Computed values

The (11-20) surface of Cs2O (R-3m) (8.5 Å film) was studied in GGA-PBE, where its electron affinity equals 1.43 eV. In the lab, Cs2O (R-3m) shows an electron affinity of 0.6 eV.
Within GGA-PBE, Al2SbAs (P-4m2) is found to have a volume of 26.7 Å³/atom.
A (11-20)-oriented film of MoN (about 9 Å thick, with tungsten in place of the outermost molybdenum) was studied in GGA-PBE, where its work function equals 4.63 eV.
NiAs-type CrTe was studied in PET-OMat-S (machine-learned potential), where its formation energy equals -0.05 eV/atom.
Within GGA-PBEsol, a neutral Si vacancy (3-fold site) in LaMnSi2 (Cmcm) (32-atom cell, from the pure elements) is found to have a formation energy of 1.34 eV.
Within WC, the (11-20) surface of rhombohedral Al4C3 (R-3m) (5.0 Å film) is found to have an electron affinity of 4.39 eV.
Al substituting for B in LaB6 (Pm-3m) (1 in 24) was studied in PBE+D4 (remark: doubtful: it includes the strain energy of another functional's geometry), where its substitution energy equals 3.85 eV.
the GaInP2(11-20) surface (P3m1) (6.0 Å thick) was studied in PBEsol+D3 (remark: doubtful: it includes the strain energy of another functional's geometry), where its surface energy equals 0.85 J/m2.
A two-dimensional crystal of SnHfS3Se (Cm) (2-layer slab) was studied in rev-vdW-DF2 (remark: doubtful), where its electron affinity equals 6.36 eV.
Within PBE+D3(BJ), a two-dimensional crystal of MoSeTe (Pm) (2-layer slab) is found to have a density of states within about 0.2 eV of the Fermi level of 0.296 states/eV per atom.
NiIn2O4 (Fd-3m) was studied in GGA-PBEsol, where its volume equals 12.6 Å³/atom.
A (110)-oriented film of TiO2 (with a thickness of about 13 Å) was studied in LDA, where its computed band gap equals 2.02 eV.
the NbTiC2(10-10) surface (R-3m) (3.6 Å thick) was studied in GGA-PBEsol (remark: doubtful: it includes the strain energy of another functional's geometry), where its surface energy equals 3.22 J/m2.
Within GGA-PBEsol, NiTaB2 (Pnma) is found to have a volume of 9.4 Å³/atom. As measured, NiTaB2 (Pnma) has a volume of 9.58 Å³/atom (diffraction).
A sheet of 2H-MoTe2 (P63/mmc) (2 layers) was studied in GGA-PBEsol (remark: doubtful), where its hole mass (harmonic mean over directions) equals 6.438 m_e.
Within GGA-PBE, the SiGe(110) surface (Imm2) (3.4 Å slab, dangling bonds saturated with H) is found to have a computed band gap of 1.85 eV. In the lab, Si0.5Ge0.5 (alloy, amorphous) shows an optical gap of 1.45 eV (film, hydrogenated a-Si,Ge:H, about 50 at.% Ge, glow discharge, Tauc plot).